Calculated properties

| compound | symmetry | case | theory | average volume per atom [A^3/atom] | expt. |
|---|---|---|---|---|---|
| Sr<sub>4</sub>BiSb | Cmmm, no. 65 | - | DFT (PBEsol) | 37.1 | - |
| HfCoNiSi<sub>2</sub> | I-4m2, no. 119 | - | DFT (PBEsol) | 13.1 | - |
| MoReSn2S8 | P3m1 | - | PBE+D3(BJ) | 19.6 | - |
| PbFCl-type BiOBr | - | - | r²SCAN+D4 | 21.1 | volume = 20.64 Å³/atom (diffraction) |
| ZnS | P3m1, no. 156 | - | Stillinger-Weber (force field) | 19.7 | ZnS (4-layer polytype, P63mc): volume = 19.81 Å³/atom (diffraction) |
| MoRu<sub>2</sub>Ir<sub>2</sub>Al<sub>4</sub> | P3m1, no. 156 | - | r2SCAN meta-GGA | 16.8 | - |
| NiPd | R-3m, no. 166 | - | DFT (PBEsol) | 12.7 | - |
| In<sub>3</sub>AsSb<sub>2</sub> | I-4m2, no. 119 | - | MACE-MPA-0 (machine-learned potential) | 33.9 | - |
| SiGe | P-3m1, no. 164 | (0001) in-plane biaxial strain of +1.2% | PET-OMat-S (machine-learned potential) | 22.4 | - |
| HfTiO<sub>4</sub> | I-4m2, no. 119 | P = 10 GPa | vdW-DF-cx | 12.1 | - |
| α-Ge<sub>3</sub>N<sub>4</sub> | - | (0001) in-plane biaxial strain of -2% | DFT (PBEsol) | 12.1 | - |
| Ge<sub>3</sub>Sn | P2/m, no. 10 | - | r2SCAN meta-GGA | 25.8 | - |
| CoPtNi6Si8 | Pm | at 10 GPa | PET-OMat-S (machine-learned potential) | 11.9 | - |
| HfTiSi<sub>2</sub> | P2<sub>1</sub>/m, no. 11 | (100) in-plane biaxial strain of +2% | MACE-MPA-0 (machine-learned potential) | 16.5 | - |
| NiAs-type ScTe | P63/mmc | +3% biaxial strain in the (0001) plane | DFT (PBE) | 26.3 | - |
| WLi | Pmma | - | DFT (PBE) | 16.1 | - |